| compound | symmetry | theory | remark | result | observed |
|---|---|---|---|---|---|
| monoclinic Ag2La2O5 | C2/m, No. 12 | EV93 | - | calculated band gap 0.00 eV | - |
| ZnGeN2 | R-3m | DFT (PBEsol) | without LO-TO splitting | highest zone-center phonon 628 cm-1 | ZnGeN2 (Pna21): highest zone-centre phonon 785.9 cm⁻¹ (single crystal, polarized micro-Raman) |